Simulation summary

C4SiGe3 (space group R3m, No. 160)
functional: hybrid DFT (HSE06)
calculated band gap: 0.00 eV

BaAg2SiSe2S2 (space group Fmm2, No. 42)
functional: hybrid DFT (HSE06)
formation energy: -0.98 eV/atom

CdHfO3 (space group Cmcm, No. 63)
functional: BEEF-vdW
calculated band gap: 2.43 eV

Ti4CSb2P (space group P-3m1, No. 164)
functional: DFT-PBEsol
remark: without LO-TO splitting
highest zone-center phonon frequency: 536 cm-1

Ni3Zn3Ga (space group R-3m, No. 166)
functional: DFT (r2SCAN)
formation energy: -0.24 eV/atom

L12 ScAl3 (space group Pm-3m)
functional: DFT (r2SCAN)
highest zone-centre vibration of the computed cell: 353.5 cm⁻¹
Poisson's ratio (Hill average): 0.169
longitudinal speed of sound in a polycrystal: 8.102 km/s
transverse speed of sound in a polycrystal: 5.114 km/s
elastic Debye temperature: 650.8 K
lab value: Poisson's ratio 0.201

TiCoCuAl (space group Pmmm, No. 47)
functional: DFT (r2SCAN)
volume: 12.8 Å³/atom

SbAs3O4F4 (space group P1)
functional: DFT (LDA)
volume: 14.7 Å³/atom

fluorite-type PtIn2, uniaxial [110] strain of +0.75%
functional: WC
lowest optical phonon at the zone centre (negative if imaginary): 130.3 cm⁻¹

Ba2CdB2O6 (space group C2/m, No. 12)
functional: PBEsol+D3(BJ)
volume: 13.1 Å³/atom

L12 TiPt3 (space group Pm-3m, No. 221), uniaxial [111] strain of +1%
functional: hybrid DFT (HSE06)
remark: without LO-TO splitting
highest zone-center phonon frequency: 177 cm-1

Ba4ZnCd3Sn4 (space group Imm2)
functional: hybrid DFT (HSE06)
density of states within about 0.4 eV of the Fermi level: 0.217 states/eV per atom

CsAgSnCl6 (space group P312, No. 149), +2.25% shear deformation between [11-20] and [1-100]
functional: DFT (r2SCAN)
mean distance to the nearest neighbour: 2.601 Å
shortest distance from Ag to its first shell of neighbours: 2.737 Å
longest distance from Ag to its first shell of neighbours: 2.771 Å

La3As2Bi (space group P-3m1, No. 164), using the Y3As2Bi cell parameters
functional: rMS-RPBEl
density of states within about 0.2 eV of the Fermi level: 0.251 states/eV per atom

CuGa7 (space group Fm-3m, No. 225)
functional: PET-OMat-S (machine-learned potential)
volume: 17.5 Å³/atom

TiAlAg2 (space group Cmcm)
functional: PBEsol+SOC
remark: doubtful: it includes the strain energy of another functional's geometry
energy of mixing from TiAg3 and TiAl3 in the P63/mmc structure: -66.06 meV/atom